Computed values

When SrAuF (P4/nmm) is calculated with PBE0, the V/N is 21 Å³ per atom.
We ran DFT (r2SCAN) on BaCO3 (Pmmn) and found that its V/N is 13 Å³ per atom. Experimentally, BaCO3 (Pnma) has a volume of 15.23 Å³/atom (298 K, diffraction).
When Ca₂AgBiS₄ (Fmmm) is calculated with DFT (r2SCAN), the V/N is 23 Å³ per atom.
We ran DFT (r2SCAN) on CsK₂Sc(PO₄)₂ (P3̄m1) and found that its V/N is 15 Å³ per atom. In the lab, it shows a volume of 14.72 Å³/atom (293 K, diffraction).
We ran DFT (r2SCAN) on IrPt₂B₂ (P6₃/mmc) and found that its V/N is 12 Å³ per atom.
When A-type Eu₂O₃ (P3̄m1) is calculated with DFT (r2SCAN), the V/N is 14 Å³ per atom. Experimentally, Eu2O3 (Ia-3) has a volume of 16.05 Å³/atom (diffraction).
When Ba₃Lu₂O₅Se (P4/mmm) is calculated with hybrid DFT (HSE06), the V/N is 20 Å³ per atom.
When SiB₄N₅ (C2) is calculated with DFT (PBE), the V/N is 11 Å³ per atom.